Task: estimate the GGA-PBEsol result for S1 Se1 Zn2 in #156 (biaxial ε∥ = +1.2%, (0001) plane).
Answer: volume 21.1 Å³ per atom

Task: estimate the RPBE result for As1 La1 in #216.
Answer: volume 40.6 Å³ per atom
When As1 La1 (Fm-3m) is measured, the volume is 29.09 Å³/atom (diffraction).

Q: What does BLYP give for a 2D form of Bi1 Nb1 O6 Sn2?
A: The ionization potential is 5.35 eV.

Q: What does GGA-PBE give for As4 Sn3 Zn3 in #111 (under an applied pressure of 0.5 GPa)?
A: The lattice constant a is 6.431 Å, the lattice constant c is 6.358 Å, the density is 5.380 g/cm³, the mean distance to the nearest neighbour is 2.702 Å, the shortest distance from Zn to its first shell of neighbours is 2.581 Å and the longest distance from Zn to its first shell of neighbours is 2.630 Å.

Q: What does AM05 give for rock-salt TaC?
A: The density of states within about 0.2 eV of the Fermi level is 0.311 states/eV per atom and the mean Fermi velocity is 9.648 10⁵ m/s.

Task: estimate the r2SCAN+D3(BJ) result for Al1 B4 N3 P2 in #8.
Answer: hole mass (harmonic mean over directions) 0.528 m_e

Task: estimate the PET-OMat-S (machine-learned potential) result for B1 Fe1 in #62 (+2% (010) biaxial strain, out-of-plane dimension fixed).
Answer: energy relative to the unstrained cell 10.11 meV/atom and mean in-plane stress, positive in tension 9.659 GPa

Q: What does r2SCAN+rVV10 give for YAlO3 in R-3c (remark: doubtful: it includes the strain energy of another functional's geometry)?
A: The formation energy is -3.75 eV per atom.
In the lab, YAlO3 (perovskite, Pnma) shows a formation enthalpy of -1813.4 kJ/mol (298 K).

Task: estimate the r2SCAN meta-GGA result for a sheet of HfS2.
Answer: hole mass (harmonic mean over directions) 0.270 m_e

Task: estimate the GGA-PBEsol result for laurite (RuS₂).
Answer: mean electron effective mass 0.33 electron masses

Task: estimate the GGA-PBEsol result for Fe2 Ni2 Pt1 in #8 (biaxial ε∥ = -1.5%, (001) plane).
Answer: net magnetic moment 1.37 μB per atom

Q: What does r2SCAN meta-GGA give for hcp Sc (+2.25% (101̄0) biaxial strain, out-of-plane dimension fixed)?
A: The density of states within about 0.2 eV of the Fermi level is 2.044 states/eV per atom, the mean Fermi velocity is 2.237 10⁵ m/s, the energy relative to the unstrained cell is 9.969 meV/atom and the mean in-plane stress, positive in tension is 2.629 GPa.

Q: What does DFT-LDA give for Ag2 Al1 Ga1 Te4 in #82?
A: The formation energy is -0.26 eV per atom.

Q: What does PET-OMAD-S (machine-learned potential) give for MgCd2SSe2 in Imm2?
A: The bulk modulus is 52 GPa.

Task: estimate the rev-vdW-DF2 result for Br4 Cd1 Pb1 in #10.
Answer: mean distance from the Br site to its 3 nearest neighbours 2.932 Å

Q: What does GGA-PBEsol give for Ca2 N3 V1 in #15 (biaxial ε∥ = +2.25%, (001) plane)?
A: The lattice constant a is 5.667 Å, the lattice constant b is 10.55 Å, the lattice constant c is 11.35 Å, the density is 3.389 g/cm³, the mean distance to the nearest neighbour is 1.995 Å and the shortest distance from V to its first shell of neighbours is 1.741 Å.
Experimentally, Ca2 N3 V1 (C2/c) has a = 5.595, b = 10.41, c = 11.622 Å (powder, 293 K, diffraction, on the paper's own axes).

Task: estimate the SCAN result for Ca1 Cl2 in #136 (under an applied pressure of 1.5 GPa).
Answer: hole mass (harmonic mean over directions) 1.974 m_e

Task: estimate the WC result for Br1 Cl1 Cs1 Li1 in #160 (remark: without LO-TO splitting).
Answer: highest zone-center phonon frequency 269 cm⁻¹

Q: What does PET-OMat-S (machine-learned potential) give for Na1 Nb1 O3 in #160 (biaxial ε∥ = +3.6%, (112̄0) plane)?
A: The energy relative to the unstrained cell is 18.81 meV/atom and the mean in-plane stress, positive in tension is 5.887 GPa.

Task: estimate the SevenNet-l3i5 (machine-learned potential) result for Sb3 Th5 in #193.
Answer: volume 29.9 Å³ per atom

Task: estimate the GGA-PBE result for Cd2 Hg2 S3 Se1 in #156 (+2% (101̄0) biaxial strain, out-of-plane dimension fixed).
Answer: mean distance to the nearest neighbour 2.626 Å, shortest distance from Hg to its first shell of neighbours 2.628 Å and longest distance from Hg to its first shell of neighbours 2.756 Å

Task: estimate the SevenNet-0 (machine-learned potential) result for Al1 La1 O6 Sc2 in #146 (remark: without LO-TO splitting).
Answer: highest zone-center phonon frequency 673 cm⁻¹

Task: estimate the GGA-PBE result for Br2 Cs3 K3 O2 in #69.
Answer: volume 35.2 Å³ per atom

Q: What does r2SCAN meta-GGA give for Mo2 P4 Ta1 W1 in #38 (biaxial ε∥ = +1%, (001) plane)?
A: The volume is 15.0 Å³ per atom.